First-principles data

Formula & Symmetry & Case & Theory & Result \\
\hline
BaLa$_{2}$O$_{4}$ & P3m1, no. 156 & - & r²SCAN+rVV10 & bulk elastic modulus 108 GPa \\
Li$_{2}$MgNi$_{2}$CuAs$_{3}$ & Amm2, no. 38 & - & r2SCAN & shear modulus G 48 GPa; elastic modulus 123 GPa \\
Na$_{6}$MgScAl$_{3}$SnO$_{12}$ & C2, no. 5 & - & r2SCAN & average volume per atom 10 Å³ per atom \\
Sr$_{2}$BeSiF$_{2}$ & P6$_{3}$/mmc, no. 194 & - & r²SCAN+rVV10 & bulk elastic modulus 67 GPa \\
CdBe$_{4}$Te$_{5}$ & I$\bar{4}$m2, no. 119 & - & r²SCAN+rVV10 & total (electronic + ionic) dielectric constant ε$_{0}$ for screening of a point charge 9.0 \\
NaCuSe & P4/nmm & - & r2SCAN & ρ$_{calc}$ 4.90 g/cm³; decomposition energy (negative if stable) 41 meV/atom; atomisation energy per atom 3.22 eV per atom \\
Mo$_{3}$Al$_{2}$B$_{12}$ & Cmmm, no. 65 & - & r2SCAN & average volume per atom 9 Å³ per atom \\
YMgPO$_{2}$N$_{2}$ & Pnma, no. 62 & - & an estimate of Ce³⁺'s light (PBEsol ΔSCF and a learned potential's force constants) & Ce(III) luminescence Stokes shift (est.) 0.24 eV; estimated FWHM of each of the two Ce³⁺ emission bands at 300 K 222 meV \\
K$_{2}$Ta$_{2}$MoTeO$_{12}$ & C2, no. 5 & (001) facet & r2SCAN & surface energy γ 0.8 J/m² \\
HfFeSi & Pnma, no. 62 & - & r2SCAN & ρ$_{calc}$ 9.77 g/cm³; decomposition energy (negative if stable) -61 meV/atom; atomisation energy per atom 5.95 eV per atom; total DOS at the Fermi energy 0.20 per eV per atom \\
Pt2Sc2O7 & Fd-3m & - & HSE06 & computed smallest direct gap 4.06 eV; computed band gap including spin-orbit coupling 3.49 eV \\
ScHfGe$_{4}$ & C2/m, no. 12 & slab: large & r2SCAN & E$_{ad}$ of F using r²SCAN -1.77 eV \\
KIn4As3Se2 & P-4m2 & - & r²SCAN+rVV10 & computed smallest direct gap 0.57 eV \\
L21 Fe$_{2}$NbAl & - & - & r2SCAN & ρ$_{calc}$ 7.58 g/cm³; decomposition energy (negative if stable) 18 meV/atom; atomisation energy per atom 5.06 eV per atom \\
La3Fe2Sb6 & P21/m & (101) surface & r2SCAN & surface energy γ 0.8 J/m² \\
Ga$_{19}$Sn$_{5}$IrO$_{40}$ & Cm, no. 8 & - & r²SCANh & E$_{f}$ -2.0 eV per atom \\
Al$_{7}$Te$_{8}$I$_{5}$ & P1, no. 1 & - & r²SCAN+rVV10 & total magnetic moment per atom 0.0 μB per atom \\
CuIn$_{3}$Se$_{5}$ & P2$_{1}$, no. 4 & - & r²SCAN+rVV10 & bulk elastic modulus 37 GPa \\
KGaZrSe$_{4}$ & C2/m, no. 12 & - & HSE06 & average volume per atom 29 Å³ per atom \\
BiSe & I4/mmm, no. 139 & - & HSE06 & computed band gap E$_{g}$ 0.0 eV \\
LaSi$_{2}$ & P4$_{2}$/mmc, no. 131 & (110) facet & r2SCAN & work function φ 3.5 eV \\
BiInF$_{8}$ & C2/m, no. 12 & (001) facet & r²SCAN+rVV10 & IE (semilocal DFT) 10.95 eV; semi-local DFT electron affinity (EA) 7.33 eV \\
CaLu3BiSi3O13 & P-3 & - & r2SCAN & average volume per atom 12 Å³ per atom \\
Mg$_{3}$Hf$_{4}$NbN$_{8}$ & P$\bar{4}$m2, no. 115 & - & r2SCAN & average volume per atom 11 Å³ per atom \\